According to LDA, HfPtSe₄ (No. 12) (-1.5% biaxial strain in the (100) plane) has an average DOS within approximately ±0.2 eV of the Fermi level of 0.150 states/eV per atom.

According to PBE+SOC, Nb₄VC₂N₃ (No. 187) (-1.5% uniaxial strain along [11-20]) has an average DOS within approximately ±0.2 eV of the Fermi level of 0.482 states/eV per atom.

At the r2SCAN level, CoPd (No. 187) shows an average DOS within approximately ±0.2 eV of the Fermi level of 0.892 states/eV per atom, a Fermi velocity averaged over the Fermi surface of 3.702 10⁵ m/s, a degree of spin polarisation around EF of -72.50 % and a largest local magnetic moment (spin contribution) of 2.081 Bohr magnetons. When CoPd (alloy, Fm-3m) is measured, the ordered moment is 2 μB (for Co, neutron diffuse scattering).

According to r²SCAN+rVV10, PdPt (No. 166) (on the lattice of PdNi) has an average DOS within approximately ±0.2 eV of the Fermi level of 1.232 states/eV per atom and a Fermi velocity averaged over the Fermi surface of 4.939 10⁵ m/s.

According to optB88-vdW, Sr2Ta2Ir4Ga (C2/m) has an average DOS within approximately ±0.2 eV of the Fermi level of 0.481 states/eV per atom.

At the r²SCAN+rVV10 level, samarium monosulfide (No. 225) shows an average DOS within approximately ±0.2 eV of the Fermi level of 1.050 states/eV per atom, a Fermi velocity averaged over the Fermi surface of 1.645 10⁵ m/s, a degree of spin polarisation around EF of 82.69 % and a largest local magnetic moment (spin contribution) of 5.388 Bohr magnetons.

According to PBEsol, Fe₅Ni (No. 187) (remark: not the ground state) has an average DOS within approximately ±0.2 eV of the Fermi level of 1.371 states/eV per atom, a degree of spin polarisation around EF of 11.69 % and a largest local magnetic moment (spin contribution) of 1.297 Bohr magnetons.

At the LAK level, SiGe (No. 166) (on the lattice of SiSn) shows an average DOS within approximately ±0.2 eV of the Fermi level of 0.007 states/eV per atom.

At the PBE level, PtAgCu₂ (No. 3) shows an average DOS within approximately ±0.2 eV of the Fermi level of 0.377 states/eV per atom.

At the PW91 level, platinum (No. 225) shows an average DOS within approximately ±0.2 eV of the Fermi level of 1.901 states/eV per atom and a Fermi velocity averaged over the Fermi surface of 3.984 10⁵ m/s.

At the PBE level, Cr₆Cu₂CN (No. 225) shows an average DOS within approximately ±0.2 eV of the Fermi level of 1.403 states/eV per atom.

At the LDA level, monoclinic tungsten diphosphide (-2.4% uniaxial strain along [001]) shows an average DOS within approximately ±0.2 eV of the Fermi level of 0.293 states/eV per atom, a strain energy of 8.371 meV atom⁻¹ and a σ (uniaxial, tension positive) of -7.337 GPa.

At the PBEsol level, Mo₂AlB₂ (No. 65) (on the lattice of Mn2AlB2) shows an average DOS within approximately ±0.2 eV of the Fermi level of 0.299 states/eV per atom.

At the r2SCAN level, SnGe5Si2 (R3m) (+1.5% biaxial strain in the (0001) plane) shows an average DOS within approximately ±0.2 eV of the Fermi level of 0.025 states/eV per atom.

According to LDA (VWN), MnCoNi₂ (No. 216) has an average DOS within approximately ±0.2 eV of the Fermi level of 1.865 states/eV per atom, a Fermi velocity averaged over the Fermi surface of 1.389 10⁵ m/s, a degree of spin polarisation around EF of -23.30 % and a largest local magnetic moment (spin contribution) of 2.602 Bohr magnetons.

At the r2SCAN level, AlTaS₄ (No. 65) shows an average DOS within approximately ±0.2 eV of the Fermi level of 0.138 states/eV per atom.

At the r2SCAN level, CdSiSe₂ (No. 187) shows an average DOS within approximately ±0.2 eV of the Fermi level of 0.226 states/eV per atom.

At the r²SCAN+D3(BJ) level, CaZn2PBi (Pmmm) shows an average DOS within approximately ±0.2 eV of the Fermi level of 0.174 states/eV per atom.

At the PBEsol level, HfTiNO (No. 160) shows an average DOS within approximately ±0.2 eV of the Fermi level of 0.417 states/eV per atom and a Fermi velocity averaged over the Fermi surface of 5.503 10⁵ m/s.

According to r2SCAN, ZrMoCSi (No. 160) has an average DOS within approximately ±0.2 eV of the Fermi level of 0.299 states/eV per atom and a Fermi velocity averaged over the Fermi surface of 2.996 10⁵ m/s.

At the WC level, TiPt₃Si₄ (No. 6) (-0.75% biaxial strain in the (001) plane) (remark: doubtful: the average over energy may be far from the value at the Fermi level itself, and can even change the other way) shows an average DOS within approximately ±0.2 eV of the Fermi level of 0.561 states/eV per atom.

At the PW91 level, CoPtAl (No. 156) shows an average DOS within approximately ±0.2 eV of the Fermi level of 0.884 states/eV per atom, a Fermi velocity averaged over the Fermi surface of 2.997 10⁵ m/s, a degree of spin polarisation around EF of -33.85 % and a largest local magnetic moment (spin contribution) of 0.814 Bohr magnetons.

At the PBEsol level, Ba₂ZrRuO₆ (No. 123) (on the lattice of Sr2ZrRuO6) (remark: doubtful: a missing or small moment may come from starting with too little spin, or none) shows an average DOS within approximately ±0.2 eV of the Fermi level of 0.428 states/eV per atom, a degree of spin polarisation around EF of 2.46 % and a largest local magnetic moment (spin contribution) of 0.193 Bohr magnetons.

At the PBE level, HfRuSi (No. 216) shows an average DOS within approximately ±0.2 eV of the Fermi level of 1.269 states/eV per atom and a Fermi velocity averaged over the Fermi surface of 3.073 10⁵ m/s.

According to optB88-vdW, Hg₃PAs (No. 187) (on the lattice of Cd3PAs) has an average DOS within approximately ±0.2 eV of the Fermi level of 0.288 states/eV per atom.

According to vdW-DF-C09, SnSeTe (No. 186) (at 0.5 GPa) has an average DOS within approximately ±0.2 eV of the Fermi level of 0.619 states/eV per atom.

According to PBE, FeCoPt₂B₄ (No. 6) (-1.6% biaxial strain in the (100) plane) (remark: doubtful: the average over energy may be far from the value at the Fermi level itself, and can even change the other way) has an average DOS within approximately ±0.2 eV of the Fermi level of 0.233 states/eV per atom.

According to r²SCAN+rVV10, MoReTe₄ (No. 187) (at 2 GPa) has an average DOS within approximately ±0.2 eV of the Fermi level of 0.319 states/eV per atom and a degree of spin polarisation around EF of 79.32 %.

At the r2SCAN level, ZrNi4Zn (F-43m) (+1.6% uniaxial strain along [001]) shows an average DOS within approximately ±0.2 eV of the Fermi level of 0.588 states/eV per atom.

According to rev-vdW-DF2, zinc germanium nitride (No. 187) has an average DOS within approximately ±0.2 eV of the Fermi level of 0.417 states/eV per atom.

According to PBE, IrNiSi₂ (No. 99) has an average DOS within approximately ±0.2 eV of the Fermi level of 0.402 states/eV per atom and a Fermi velocity averaged over the Fermi surface of 4.371 10⁵ m/s.

At the LDA level, titanium (No. 191) shows an average DOS within approximately ±0.2 eV of the Fermi level of 0.982 states/eV per atom.